Simulation summary

| Formula | Functional | Result | lab value |
|---|---|---|---|
| Heusler Ni2VGa | DFT (r2SCAN) | cohesive energy 4.49 eV per atom | - |
| monoclinic boron sulfide | hybrid DFT (HSE06) | volume 25.0 Å³/atom | volume = 20.04 Å³/atom (diffraction) |